First-principles data

formula; space group; system; experiment; functional; result
AgScMg4; P4/mmm; -; -; SCAN+rVV10; volume per atom 20.8 Å^3/atom
Cd2ZnSe3; Cc; -; -; SevenNet-0 (machine-learned potential); lowest zone-centre optic mode frequency (negative when imaginary) 37.96 cm^-1
pyrite-type GeN2; -; -; -; PET-OMAD-S (machine-learned potential); heat of formation 0.02 eV atom⁻¹
V3Ta2C2N3; P3m1; -; -; r²SCAN; heat of formation -0.86 eV atom⁻¹
Ta2ZrCN2; I4mm; -; -; GGA-PBEsol; compression modulus 295 GPa
InAl6N7; R3m; -0.5% uniaxial strain along [0001]; -; SevenNet-0+D3(BJ) (machine-learned potential); "elastic strain energy 0.312 meV/atom; σ_uniaxial (tensile > 0) -1.798 GPa"
zirconium monosulfide (ZrS); Cmcm; -; ZrS (P4/nmm): volume 19.88 Å³/atom (diffraction); OFR2; volume per atom 17.4 Å^3/atom
rubidium tetrachlorozincate (Rb2ZnCl4); I4/mmm; -; Rb2ZnCl4 (Pnma): volume 30.21 Å³/atom (diffraction); PET-MAD-S 1.6 (machine-learned potential); volume per atom 28.3 Å^3/atom
Cs2PoI6; I4/m; -; -; GGA-PBEsol; heat of formation -1.08 eV atom⁻¹
Cd3MgSeTe2S; Pm; -; -; LDA; volume per atom 28.7 Å^3/atom
AuAgNi2; P2/m; -; -; r²SCAN; "density of states within about 0.2 eV of the Fermi energy 0.750 states/eV per atom; average band velocity magnitude at EF 3.543 10⁵ m/s; degree of spin polarisation around EF -62.31 %; maximum site-projected spin moment 0.775 Bohr magnetons"
Al4Cu3Ti; P4/mmm; -; -; MS-PBEl; heat of formation -0.26 eV atom⁻¹
InGa4As5; I-4m2; -; -; HSE; volume per atom 24.0 Å^3/atom
Zn4HgTe5; R3m; -; -; Stillinger-Weber (force field); lowest zone-centre optic mode frequency (negative when imaginary) 27.18 cm^-1
Al2Ga2N3P; P3m1; ε_biax = +1.6% in the (0001) plane, all other strains zero; -; PET-OMat-S (machine-learned potential); lowest zone-centre optic mode frequency (negative when imaginary) 79.59 cm^-1
Ti2TaIn; P4/mmm; -; -; HSE; computed band gap Eg 0.00 eV
BiNiSe; Pmn2_1; -; -; r²SCAN; "unit-cell parameter a 3.874 Å; length of lattice vector b 5.165 Å; c 6.217 Å; density 9.256 g cm⁻³; mean NN distance 2.501 Å"
Zr5C; R-3m; -; -; GGA-PBEsol; "C33 182.0 GPa; C44 26.64 GPa; νH 0.320; polycrystalline P-wave velocity 5.032 km/s; polycrystalline transverse sound velocity 2.587 km/s; θD from the mean sound velocity 319.5 K"
YCuTe2; I-42d; -; -; r²SCAN; lowest zone-centre optic mode frequency (negative when imaginary) 41.74 cm^-1
Cd3MgS4; P-43m; -2.4% isotropic strain within the (001) plane; -; PET-OMat-S (machine-learned potential); volume per atom 24.9 Å^3/atom
KIBr2; R-3m; -; -; r²SCAN; "lowest zone-centre optic mode frequency (negative when imaginary) 55.14 cm^-1; average high-frequency dielectric constant 2.861; static refractive index n(0) averaged over directions 1.692; optical birefringence (extraordinary minus ordinary) 0.636"
GaInLi2O4; I-4; pressure: 3 GPa; -; PET-OMat-S+D3(BJ) (machine-learned potential); volume per atom 11.5 Å^3/atom
Mo2WTiSi8; Pmmm; -; -; PET-OMat-S (machine-learned potential); volume per atom 13.7 Å^3/atom
Sn6SiO8; F-43m; sheared by +3.38% between the [110] and [001] axes; -; AM05; computed smallest valence-to-conduction band gap at the same k-point 1.948 eV